HSE06 gives a neutral vacant Pd site (Va_Pd) (site 4 of 7) in In3Pd13 [Amm2] (32-site supercell, μ_Pd at the Pd-rich limit) (remark: doubtful: it includes the strain energy of another functional's geometry) a defect formation energy of 1.44 eV. r²SCAN+rVV10 predicts that a neutral vacant Ru site (Va_Ru) in MoRuTi2 [P4/mmm] (periodic cell with 32 atoms) has a D(E) averaged from about 0.4 eV below to about 0.4 eV above EF of 0.917 states/eV per atom. r2SCAN predicts that a slab cut parallel to the (11-20) plane of F2TlV (film thickness ~10 Å, plane indexed on the ordered lattice, In replacing the outermost Tl atoms) has a work function of 3.16 eV. MS-B86bl predicts that Zn at the Cu position (Zn_Cu) in CuPd7 [Fm-3m] (substituted fraction x = 1/4) (remark: doubtful) has a D(E) averaged from about 0.4 eV below to about 0.4 eV above EF of 1.284 states/eV per atom. MACE-MPA-0 (machine-learned potential) gives BaFeRhP2 [I-4m2] a bulk modulus of 77 GPa. HISS predicts that Ga2In3P3Sb2 [Cm] has a computed Eg (direct) of 0.995 eV. HSE06 gives Sn substituting for Sb (8-fold site) in NaInSb [P1] (1 in 12) a substitution energy E_sub of 0.91 eV. HSE12 predicts that Si at the Sb position (Si_Sb) (site 2 of 3) in SSb [P-3m1] (substituted fraction x = 1/24) (remark: doubtful: the moment doesn't fit the electron count, so bands are partly filled on this k-mesh) has a computed HOMO-LUMO gap of 0.000 eV, a M_tot per cell of 1.496 Bohr magnetons and a max. atomic spin moment ms of 0.214 Bohr magnetons. rVV10 gives SbU [Pm-3m] a computed energy band gap of 0.00 eV. Experiment gives SbU (NaCl type, Fm-3m) a band gap of 0 eV (metallic, no gap). HSE06+D3 predicts that Be at the S position (Be_S) in GaS [R-3m] (substituted fraction x = 1/14) has a computed largest energy gap near the Fermi level of 1.724 eV and a computed HOMO-LUMO gap of 1.724 eV. Measurements on GaS (3-layer polytype, R-3m) find a band gap of 2.55 eV (film, room-temperature photoluminescence). r²SCAN+SOC gives W at the Nb position (W_Nb) in IrNbSr [P4/nmm] (substituted fraction x = 1/8) a substitution energy E_sub of 0.92 eV. r2SCAN gives Co4NbTi5 [P4/mmm] a total magnetic moment per atom of 0.36 μ_B/atom. r²SCAN+rVV10 predicts that Cu at the Zn position (Cu_Zn) in Co3Sc4Zn [P4/mmm] (substituted fraction x = 1/4) (remark: doubtful: it includes the strain energy of another functional's geometry) has a substitution energy E_sub of 0.33 eV. r2SCAN predicts that the (10-10) surface of AuNiPd2 [R-3m] (film thickness 4.8 Å) has a work function of 5.10 eV. r²SCAN+D3(BJ) predicts that La substituting for Hf in HfS3 [P21/m] (1 in 8) has a M_tot per cell of 1 Bohr magnetons and a max. atomic spin moment ms of 0.078 Bohr magnetons. PBEsol gives the (010) surface of NiCu4Al2 [Cm] (5.4 Å film) a surface energy σ of 1.85 J/m².